{"compound": "Al2GaP2Sb", "space_group": "No. 8", "method": "GGA-PBEsol", "formation energy [eV per atom]": -0.3}
{"compound": "HfNb2CN2", "space_group": "No. 139", "method": "MACE-MPA-0 (machine-learned potential)", "formation energy [eV per atom]": -1.0}
{"compound": "NaCl-type silver monoiodide", "method": "MACE-MPA-0 (machine-learned potential)", "formation energy [eV per atom]": -0.3, "experiment": "AgI (iodargyrite, P63mc): formation enthalpy = -14.91 kcal/mol (298 K)"}
{"compound": "CrTiC2", "space_group": "No. 166", "method": "r²SCAN", "formation energy [eV per atom]": -0.4}
{"compound": "B2 PtSc", "space_group": "No. 221", "method": "PET-OMat-S (machine-learned potential)", "formation energy [eV per atom]": -1.2, "experiment": "formation enthalpy = -209.6 kJ/mol"}
{"compound": "Ga3Pt", "space_group": "Pm-3n", "method": "PET-OMAD-S (machine-learned potential)", "formation energy [eV per atom]": -0.3}
{"compound": "SnCs2Br4Cl2", "space_group": "No. 139", "method": "DFT-LDA", "remark": "doubtful: it includes the strain energy of another functional's geometry", "formation energy [eV per atom]": -1.6}
{"compound": "Mg2ZnO3", "space_group": "P-3m1", "method": "r²SCAN", "formation energy [eV per atom]": -2.5}